{"compound": "zinc-blende ZnSe", "space_group": "F-43m", "system": "-1% uniaxial strain along [001]", "observed": "unstrained ZnSe (F-43m): volume 22.55 Å³/atom (diffraction)", "method": "DFT-PBEsol", "mean atomic volume [Å3/atom]": 22}
{"compound": "gallium aluminum oxide GaAlO3", "space_group": "R3m", "system": "(0001) in-plane biaxial strain of +0.5%", "method": "r2SCAN+D3(BJ)", "mean atomic volume [Å3/atom]": 10}
{"compound": "1T-tin disulfide", "system": "uniaxial [1-100] strain of -1.5%", "method": "PBE+D3(BJ)", "mean atomic volume [Å3/atom]": 22}
{"compound": "RbO3I", "space_group": "R3m", "observed": "RbO3I (Pm-3m): volume 18.47 Å³/atom (diffraction)", "method": "PET-OMAD-S (machine-learned potential)", "mean atomic volume [Å3/atom]": 18}
{"compound": "KLaS2", "space_group": "R-3m", "observed": "volume 28.79 Å³/atom (300 K, diffraction)", "method": "PET-OMAD-S (machine-learned potential)", "mean atomic volume [Å3/atom]": 28}
{"compound": "hexagonal lanthanum oxysulfide", "space_group": "P-3m1", "system": "(0001) in-plane biaxial strain of +1.5%", "observed": "unstrained La2O2S (P-3m1): volume 19.70 Å³/atom (diffraction)", "method": "DFT-PBEsol", "mean atomic volume [Å3/atom]": 20}
{"compound": "gallium aluminum antimonide GaAlSb2", "space_group": "P-4m2", "method": "DFT-PBEsol", "mean atomic volume [Å3/atom]": 29}
{"compound": "α-gallium oxide", "system": "external pressure of 12 GPa", "observed": "Ga2O3 (C2/m) at ambient pressure: volume 10.44 Å³/atom (273 K, diffraction)", "method": "GFN1-xTB (tight binding)", "mean atomic volume [Å3/atom]": 10}
{"compound": "LiRuIn2", "space_group": "Fm-3m", "observed": "volume 16.69 Å³/atom (diffraction)", "method": "DFT-PBEsol", "mean atomic volume [Å3/atom]": 17}
{"compound": "B1 zirconium carbide", "observed": "volume 12.98 Å³/atom (298 K, diffraction)", "method": "PET-OMat-S (machine-learned potential)", "mean atomic volume [Å3/atom]": 13}
{"compound": "scandium indium yttrium nitride Sc2InYN4", "space_group": "R-3m", "method": "DFT-PBE", "mean atomic volume [Å3/atom]": 13}
{"compound": "intermetallic AgAl", "space_group": "Pmmn", "observed": "AgAl (R-3m): volume 17.18 Å³/atom (diffraction)", "method": "DFT-PBEsol", "mean atomic volume [Å3/atom]": 16}
{"compound": "B4 zinc oxide", "system": "external pressure of 5 GPa", "observed": "ZnO (P63mc) at ambient pressure: volume 11.90 Å³/atom (293 K, diffraction)", "method": "PET-MAD-S 1.6+D3(BJ) (machine-learned potential)", "mean atomic volume [Å3/atom]": 11}
{"compound": "B2 YZn", "space_group": "Pm-3m", "observed": "volume 22.90 Å³/atom (diffraction)", "method": "DFT-PBEsol", "mean atomic volume [Å3/atom]": 22}
{"compound": "titanium tungsten nitride TiWN", "space_group": "P3m1", "method": "PET-OMat-S (machine-learned potential)", "mean atomic volume [Å3/atom]": 12}
{"compound": "CsCl-type LaHg", "space_group": "Pm-3m", "observed": "volume 28.85 Å³/atom (diffraction)", "method": "DFT-PBEsol", "mean atomic volume [Å3/atom]": 28}
{"compound": "zinc-blende indium arsenide", "observed": "volume 27.79 Å³/atom (diffraction)", "method": "GFN1-xTB (tight binding)", "mean atomic volume [Å3/atom]": 28}
{"compound": "TiSiC2", "space_group": "P3m1", "method": "DFT-PBEsol", "mean atomic volume [Å3/atom]": 11}
{"compound": "K", "space_group": "Im-3m", "system": "-1% uniaxial strain along [110]", "observed": "unstrained K (Im-3m): volume 71.77 Å³/atom (66 K, diffraction)", "method": "PBE+D4", "mean atomic volume [Å3/atom]": 71}
{"compound": "TiTaCu2", "space_group": "Pmmm", "method": "DFT-r2SCAN", "mean atomic volume [Å3/atom]": 14}
{"compound": "lithium palladium hydride Li2PdH2", "space_group": "I4/mmm", "method": "DFT-r2SCAN", "mean atomic volume [Å3/atom]": 10}
{"compound": "intermetallic Na2Au", "space_group": "I4/mcm", "observed": "volume 25.31 Å³/atom (diffraction)", "method": "DFT-PBEsol", "mean atomic volume [Å3/atom]": 25}
{"compound": "NiAs-type nickel(II) telluride", "observed": "volume 18.15 Å³/atom (diffraction)", "method": "DFT-PBE", "mean atomic volume [Å3/atom]": 18}
{"compound": "zinc germanium nitride", "space_group": "R-3m", "system": "(0001) in-plane biaxial strain of -1.2%", "observed": "unstrained ZnGeN2 (Pna21): volume 11.40 Å³/atom (diffraction)", "method": "DFT-PBE", "mean atomic volume [Å3/atom]": 10}
{"compound": "2H-aluminum nitride", "system": "uniaxial [11-20] strain of -0.75%", "observed": "unstrained AlN (P63mc): volume 10.43 Å³/atom (diffraction)", "method": "PET-MAD-S 1.6 (machine-learned potential)", "mean atomic volume [Å3/atom]": 10}
{"compound": "boron nitride", "space_group": "F-43m", "system": "(111) in-plane biaxial strain of +0.5%", "observed": "unstrained BN (F-43m): volume 5.91 Å³/atom (diffraction)", "method": "PW91", "mean atomic volume [Å3/atom]": 6}
{"compound": "titanium yttrium nitride Ti2YN", "space_group": "P63/mmc", "method": "PET-OMat-S (machine-learned potential)", "mean atomic volume [Å3/atom]": 17}
{"compound": "AlB2-type zirconium diboride", "space_group": "P6/mmm", "observed": "volume 10.18 Å³/atom (diffraction)", "method": "PET-OMAD-S (machine-learned potential)", "mean atomic volume [Å3/atom]": 10}
{"compound": "α-quartz SiO2", "space_group": "P3121", "system": "-2.4% biaxial strain in the (0001) plane", "observed": "unstrained SiO2 (P3221): volume 12.56 Å³/atom (298 K, diffraction)", "method": "BKS (force field)", "mean atomic volume [Å3/atom]": 12}
{"compound": "hafnium niobium nitride Hf2NbN3", "space_group": "P-3m1", "method": "PET-MAD-S 1.6 (machine-learned potential)", "mean atomic volume [Å3/atom]": 11}
{"compound": "B2 cobalt aluminide", "space_group": "Pm-3m", "system": "(001) in-plane biaxial strain of -0.5%", "method": "PET-OMAD-S (machine-learned potential)", "mean atomic volume [Å3/atom]": 11}
{"compound": "ScAlNAs", "space_group": "P3m1", "method": "DFT-r2SCAN", "mean atomic volume [Å3/atom]": 18}